Ag3TaSe2S2 (C2)
functional: HSE06
computed minimum vertical gap between the valence and conduction bands: 1.95 eV
computed energy gap including spin-orbit interaction: 1.67 eV

wurtzite-stannite copper cadmium germanium sulfide
functional: HSE06
computed minimum vertical gap between the valence and conduction bands: 1.72 eV
computed energy gap including spin-orbit interaction: 1.71 eV
ρ: 4.54 g/cm³
energy relative to competing phases: -19 meV/atom
expt.: band gap = 2.05 eV (orthorhombic wurtzite-like, quoted from earlier experiment), band gap = 2.05 eV (orthorhombic), density = 4.6 g/cm³ (orthorhombic, calculated from X-ray cell)

AgCuSe2 (P21/c)
functional: r²SCANh
computed minimum vertical gap between the valence and conduction bands: 1.22 eV
computed energy gap including spin-orbit interaction: 0.91 eV
ρ: 6.70 g/cm³
energy relative to competing phases: 47 meV/atom

CdGe2O5 (P-1)
functional: HSE06
computed minimum vertical gap between the valence and conduction bands: 3.76 eV
ρ: 6.19 g/cm³
energy relative to competing phases: 12 meV/atom

Cu2HgSnSeS3 (Cm)
functional: HSE06+D3
computed minimum vertical gap between the valence and conduction bands: 0.78 eV
computed energy gap including spin-orbit interaction: 0.77 eV
ρ: 6.03 g/cm³
energy relative to competing phases: 5 meV/atom

rhombohedral lanthanum oxyfluoride (R-3m)
functional: HSE06
computed minimum vertical gap between the valence and conduction bands: 5.86 eV

BaPbTi2O6 (Amm2)
functional: HSE06
computed minimum vertical gap between the valence and conduction bands: 3.16 eV
computed energy gap including spin-orbit interaction: 3.14 eV

RbTlS4 (P1)
functional: HSE06
computed minimum vertical gap between the valence and conduction bands: 2.59 eV
computed energy gap including spin-orbit interaction: 2.27 eV